K2ThMo3O12 (C2/c): theory against experiment

Volume. Calculations give 15.45 Å³/atom with DFT (r2SCAN). In the lab it is 15.38 Å³/atom (293 K, diffraction) and 15.33 Å³/atom (diffraction).

Density. Calculations give 4.72 g/cm³ with DFT (r2SCAN). Measurements give 4.75 g/cm³ (monoclinically distorted scheelite, from lattice constants, X-ray).